Calculated properties

Task: estimate the r2SCAN+rVV10 result for InSiTe (space group #166) (temp. 600 K).
Answer: lattice thermal conductivity (a) 8.7 W/(m K), lattice thermal conductivity (b) 8.7 W/(m K) and lattice thermal conductivity (c) 0.91 W/(m K)

Task: estimate the r2SCAN+U result for ordered inverse spinel Mg$_{2}$MnO$_{4}$ (temp. 300 K).
Answer: lattice thermal conductivity (a) 25 W/(m K), lattice thermal conductivity (b) 25 W/(m K) and lattice thermal conductivity (c) 27 W/(m K)

Task: estimate the r²SCAN result for Nd3MnAlS7 (space group P63) (at 600 K).
Answer: lattice thermal conductivity 1.0 W/(m K), isotopically pure lattice thermal conductivity 1.1 W/(m K), lattice thermal conductivity in 100 nm grains 0.87 W/(m K), lattice thermal diffusivity 0.58 mm²/s, isochoric heat capacity 1.82 MJ/(m³ K) and heat capacity weighted anharmonic linewidth percent of frequency 5.3

Task: estimate the r2SCAN+rVV10 result for Mg$_{4}$Te$_{3}$Se (space group #115) (temp. 300 K).
Answer: lattice thermal conductivity (a) 11 W/(m K), lattice thermal conductivity (b) 11 W/(m K) and lattice thermal conductivity (c) 8.7 W/(m K)

Task: estimate the r2SCAN+U result for CaNi$_{2}$Fe(PO$_{4}$)$_{3}$ (space group #74) (temp. 600 K).
Answer: lattice thermal conductivity (a) 1.8 W/(m K), lattice thermal conductivity (b) 1.9 W/(m K) and lattice thermal conductivity (c) 2.2 W/(m K)

Q: What does r2SCAN+rVV10 give for Sc$_{2}$Te$_{3}$ (scandium sesquitelluride) (space group #71) (temp. 600 K)?
A: The lattice thermal conductivity is 2.5 W/(m K), the isotopically pure lattice thermal conductivity is 2.5 W/(m K), the lattice thermal conductivity in 100 nm grains is 1.8 W/(m K), the lattice thermal diffusivity is 1.8 mm²/s, the isochoric heat capacity is 1.37 MJ/(m³ K) and the heat capacity weighted anharmonic linewidth percent of frequency is 4.7.

As measured, GaSe (P-6m2) has a thermal conductivity of 16.2 W/(m K) (single crystal, in the basal plane, 300 K, read from curves of Guseinov & Rasulov 1966) and a thermal conductivity of 2 W/(m K) (single crystal, along c, 300 K, read from curves of Guseinov & Rasulov 1966).
Task: estimate the r2SCAN+rVV10 result for GaSe (gallium monoselenide) (space group #12) (temp. 300 K).
Answer: lattice thermal conductivity (a) 3.0 W/(m K), lattice thermal conductivity (b) 15 W/(m K) and lattice thermal conductivity (c) 3.9 W/(m K)

Q: What does r²SCAN give for Ag$_{2}$ScInO$_{4}$ (space group #164) (temp. 300 K)?
A: The lattice thermal conductivity (a) is 18 W/(m K), the lattice thermal conductivity (b) is 18 W/(m K) and the lattice thermal conductivity (c) is 26 W/(m K).

Q: What does r2SCAN+U give for CaBi$_{2}$MnO$_{6}$ (space group #146) (temp. 300 K)?
A: The lattice thermal conductivity (a) is 1.8 W/(m K), the lattice thermal conductivity (b) is 1.8 W/(m K) and the lattice thermal conductivity (c) is 1.6 W/(m K).

Q: What does r²SCAN give for Sc$_{3}$O$_{2}$F$_{5}$ (space group #62) (temp. 300 K)?
A: The lattice thermal conductivity (a) is 6.0 W/(m K), the lattice thermal conductivity (b) is 3.0 W/(m K) and the lattice thermal conductivity (c) is 4.3 W/(m K).

Task: estimate the r2SCAN+U result for MgZnMn2O6 (space group R3) (at 300 K).
Answer: lattice thermal conductivity 12 W/(m K), isotopically pure lattice thermal conductivity 12 W/(m K), lattice thermal conductivity in 100 nm grains 6.0 W/(m K), lattice thermal diffusivity 3.8 mm²/s, isochoric heat capacity 3.08 MJ/(m³ K) and heat capacity weighted anharmonic linewidth percent of frequency 1.2

As measured, In2Te5 (C2/c) has a thermal conductivity of 0.916 W/(m K) (in the basal plane, 300 K, less the electrons' part, PPMS two-probe thermal transport) and a thermal conductivity of 0.411 W/(m K) (along c, 300 K, less the electrons' part, PPMS two-probe thermal transport).
Task: estimate the r2SCAN+rVV10 result for diindium pentatelluride(I) (temp. 300 K).
Answer: lattice thermal conductivity (a) 2.9 W/(m K), lattice thermal conductivity (b) 0.79 W/(m K) and lattice thermal conductivity (c) 0.49 W/(m K)